First-principles data

Within DFT (PBEsol), MoTiN2 (P-3m1) (+0.5% equibiaxial strain in (0001)) is found to have a mean atomic volume of 10 Å3/atom.

In the lab, NiO (Fm-3m) shows a volume of 9.08 Å³/atom (diffraction). Within PET-OMat-S (machine-learned potential), rock-salt nickel(II) oxide (remark: not the ground state) is found to have a mean atomic volume of 9 Å3/atom.

Experiment gives GeSe (Pnma) a volume of 22.91 Å³/atom (diffraction). alpha-germanium selenide (Pnma) was studied in rev-vdW-DF2, where its mean atomic volume equals 24 Å3/atom.

TiSc5N6 (P-3m1) was studied in PET-OMat-S (machine-learned potential), where its mean atomic volume equals 11 Å3/atom.

Sr2HfTiO6 (P4/mmm) was studied in SevenNet-0 (machine-learned potential), where its mean atomic volume equals 13 Å3/atom.

Within DFT (LDA), WMo (Cmmm) (-2% biaxial strain in the (001) plane) is found to have a mean atomic volume of 15 Å3/atom.

Ca4GeN4 (P21/c) (-3% biaxial strain in the (010) plane) was studied in DFT (PBEsol), where its mean atomic volume equals 14 Å3/atom.

Within PET-OMat-S (machine-learned potential), ordered W0.5Mo0.5N (Pnnm) (+0.8% equibiaxial strain in (001)) is found to have a mean atomic volume of 10 Å3/atom.